* NiSi2 (Fm-3m): DFT (PBE) cell length a 5.445 angstrom, ρ 4.727 g/cm^3, mean nearest-neighbour distance 2.358 angstrom, shortest bond length from Si to its first coordination sphere 2.358 angstrom, distance from silicon to the furthest atom in its first coordination sphere 2.358 angstrom; vs expt.: a = 5.41 Å (C1 (CaF2 type)), density 4.83 g/cm³ (cubic, 298 K)
* In2HfZrSi2 (P-3m1, No. 164), at 4 GPa: DFT (PBE) cell length a 4.750 angstrom, cell length c 5.763 angstrom, ρ 8.191 g/cm^3, mean nearest-neighbour distance 2.789 angstrom, shortest bond length from Si to its first coordination sphere 2.743 angstrom, distance from silicon to the furthest atom in its first coordination sphere 3.115 angstrom
* Au2AgIn2 (P3m1), at 6 GPa: PBE+D3(BJ) cell length a 2.988 angstrom, cell length c 24.42 angstrom, ρ 12.86 g/cm^3, mean nearest-neighbour distance 2.902 angstrom, shortest bond length from Au to its first coordination sphere 2.817 angstrom, distance from gold to the furthest atom in its first coordination sphere 2.998 angstrom
* Zr2N2S (P63/mmc): DFT (PBEsol) cell length a 3.596 angstrom, cell length c 12.72 angstrom, ρ 5.656 g/cm^3, mean nearest-neighbour distance 2.257 angstrom; vs expt.: a = 3.602, c = 12.817 Å (powder, diffraction)